Simulation summary

DFT (r2SCAN) predicts that the (211) surface plane of BaLa2O4 in Fd-3m, No. 227 (remark: may be polar) has a surface energy of 0.93 J/m². hybrid DFT (HSE06) gives ZnGe2Se in R3m, No. 160 a calculated least direct gap of 1.45 eV. DFT (r2SCAN) gives Pd7Zn8 in Immm, No. 71 an energy of formation of -0.56 eV per atom. G0W0 from r2SCAN (with r2SCAN's spin-orbit coupling added) gives RbSbTeO6 in Imma a calculated least direct gap by G0W0 with spin-orbit coupling of 3.99 eV and a calculated excess of the least direct gap over the band gap by G0W0 with spin-orbit coupling of 0.39 eV. DFT (PBEsol) gives LiMgCuGa in F-43m, No. 216 a shear modulus of 45 GPa and a Young's modulus of 110 GPa. r2SCAN+U predicts that La2Cu2O5 in Pna21 has a volume of 15.2 Å³ per atom. Measurements on La2Cu2O5 (Pbam) find a volume of 12.44 Å³/atom (10 K, diffraction). DFT (r2SCAN) predicts that VCr2C2 in Cmcm, No. 63 has a density of 6.18 g/cm³, an energy above competing phases of 78 meV/atom and a states at Fermi level of 0.60 per eV per atom. r2SCAN+rVV10 predicts that Tl2Ag2TeS in P21/m has a density of 8.75 g/cm³, an energy above competing phases of 11 meV/atom and a cohesive energy of 3.02 eV/atom. DFT (r2SCAN) predicts that ReGaGe in I4mm, No. 107 has a shear modulus of 157 GPa and a Young's modulus of 374 GPa. DFT (r2SCAN) predicts that Sc3IrSe3 in Pm-3m has a shear modulus of 47 GPa and a Young's modulus of 120 GPa. Boltzmann equation in PET-MAD, on a structure that the potential relaxed and DFT didn't predicts that Sc3InO6 in R3, No. 146 (temperature: 300) has a mean lattice thermal conductivity at 300 K by the Boltzmann equation in a learned potential of 10.06 W/(m K), a lattice thermal conductivity in its best direction at 300 K by the Boltzmann equation in a learned potential of 10.36 W/(m K), a lattice thermal conductivity in its worst direction at 300 K by the Boltzmann equation in a learned potential of 9.91 W/(m K), a ratio of the best direction's lattice thermal conductivity to the worst's at 300 K by the Boltzmann equation in a learned potential of 1.05, a mean lattice thermal conductivity with one isotope of each element at 300 K by the Boltzmann equation in a learned potential of 10.07 W/(m K) and a mean width of the phonons, as a share of their frequency, at 300 K by the Boltzmann equation in a learned potential of 1.61 %. DFT (r2SCAN) gives the (100) surface plane of indium thiobromide (InSBr) in P2_1/c, No. 14 an ionization potential of 7.23 eV. DFT (r2SCAN) predicts that YZr2N3 in I4/mmm, No. 139 has a net moment of 0.00 μB per atom. r2SCAN+rVV10 gives the (112) surface plane of AZTS (Ag2ZnSnS4) in I-42m, No. 121 a surface energy of 0.64 J/m². r2SCAN+rVV10 gives Na3BiSe3 in Pnma a calculated band gap of 2.12 eV. DFT (r2SCAN) predicts that the (110) surface of CuGaS2 in Pca21 has a surface energy of 0.53 J/m².